| formula | symmetry | system | theory | remark | result | experiment |
|---|---|---|---|---|---|---|
| CaSc2TiO6 | R-3 | - | GGA-PBEsol | - | electron effective mass 3.07 mₑ | - |
| ZrPt2Se3Te3 | P3m1 | - | rVV10 | - | average DOS within approximately ±0.2 eV of the Fermi level 0.275 states/eV per atom; G_Hill 26.78 GPa; Hill Young's modulus E_H 67.24 GPa; elastic stiffness coefficient c11 118.6 GPa; elastic stiffness coefficient c12 35.24 GPa; elastic stiffness coefficient c13 27.08 GPa | - |
| Mg2Pd3Ga | P-3m1 | - | GGA-PBEsol | - | average DOS within approximately ±0.2 eV of the Fermi level 0.395 states/eV per atom; direction-averaged Drude plasma frequency 7.091 eV; in-plane Drude plasma frequency 7.175 eV; bare c-axis plasma frequency ω_p,c 6.918 eV; ρ_0λ averaged over transport directions 8.681 10⁻¹⁶ Ω m²; ρ_0λ within the basal plane 8.422 10⁻¹⁶ Ω m² | - |
| PbCd4Te2Se3 | Cm | - | mBEEF | - | E_f -0.56 eV per atom | - |
| Mo2AsP | Imm2 | on the lattice of Ta2AsP | r²SCAN | - | calculated electronic band gap 0.00 eV | - |
| BaZrSe2 | P63/mmc | - | SevenNet-l3i5 (machine-learned potential) | without LO-TO splitting | ω_max(Γ) 216 cm-1 | - |
| Y3CuSnS7 | P63 | - | r²SCAN | - | min. optical phonon freq. at Γ (imag. as negative) 45.58 cm-1; average high-frequency dielectric constant 7.068; isotropically averaged refractive index n(λ → ∞) 2.659 | - |
| low quartz (O2Si) | - | -2% biaxial strain in the (0001) plane | GGA-PBEsol | - | min. optical phonon freq. at Γ (imag. as negative) 128.8 cm-1; mean phonon thermal conductivity κ_ph at a temperature of 300 K 7.107 W m-1 K-1; lattice thermal conductivity perpendicular to the c axis at room temperature 5.209 W m-1 K-1; lattice contribution to the c-axis thermal conductivity at room temperature 10.90 W m-1 K-1; direction-averaged lattice contribution to the thermal conductivity at room temperature with every element isotopically pure 7.123 W m-1 K-1 | unstrained O2Si (P3221): thermal conductivity = 6.21 W/(m K) (in the basal plane, 300 K, TPRC recommended value from measurements); unstrained O2Si (quartz, P3121): thermal conductivity = 7.69 W/(m K) (average over directions), thermal conductivity = 0.104 W/(cm K), or 10.4 W/(m K) (single crystal, along c, 300 K, recommended values, high purity) |
| Ga2PdRh3 | P2/m, #10 | - | GGA-PBEsol | - | atomic volume 13.7 Å³/atom | - |
| C2HfSi | P63mc, #186 | at 7.5 GPa | r²SCAN | - | atomic volume 12.6 Å³/atom | - |
| AlB2N3 | P3m1, #156 | - | GLLB-SC | - | calculated minimum direct band gap 6.480 eV | - |
| GeHf5N8 | R-3m, #166 | - | GGA-PBEsol | doubtful | average high-frequency dielectric constant 9.619; isotropically averaged refractive index n(λ → ∞) 3.101 | - |
| CaMgO2 | R-3m, #166 | -0.8% biaxial strain in the (0001) plane | r²SCAN+D3(BJ) | - | atomic volume 11.2 Å³/atom | - |
| Ag2AsS3 | Imm2 | -4.5% biaxial strain in the (100) plane | HSE | doubtful: it relaxed to a cell whose proportions differ from the given one's by over 8% | atomic volume 21.6 Å³/atom | - |
| TiAlAg2 | Cmcm | - | PET-OMat-S (machine-learned potential) | - | atomic volume 16.9 Å³/atom | - |
| S2Te4Ti3 | P3m1, #156 | at 6 GPa | r²SCAN | doubtful: the average over energy may be far from the value at the Fermi level itself, and can even change the other way | average DOS within approximately ±0.2 eV of the Fermi level 0.389 states/eV per atom | - |
| BeOsSn | I4mm, #107 | - | PET-OMat-S (machine-learned potential) | - | bulk modulus 143 GPa | - |
| Ta4W | R-3m | - | HSE03 | - | calculated electronic band gap 0.00 eV | - |
| Al3AsGaN3 | Amm2, #38 | - | rSCAN | - | average DOS within approximately ±0.2 eV of the Fermi level 0.072 states/eV per atom | - |
| BaO3Sr2 | P-3m1, #164 | - | r²SCAN | - | atomic volume 18.5 Å³/atom | - |
| BaAuZn2Si | I4mm | - | HSE | - | atomic volume 21.8 Å³/atom | - |
| zircon-type LuO4V | - | +2.4% biaxial strain in the (001) plane, other dimensions held | r²SCAN+rVV10 | - | strain energy E_s 14.30 meV per atom; mean in-plane normal stress in the tension-positive convention 7.020 GPa | - |
| Au2NiZn | Pmmm, #47 | - | HSE | - | E_f -0.06 eV per atom | - |
| ordered SbSeBr0.25Cl0.75 | P3m1, #156 | -2.4% uniaxial strain along [1-100] | evGW@r²SCAN | - | calculated electronic band gap 1.65 eV | - |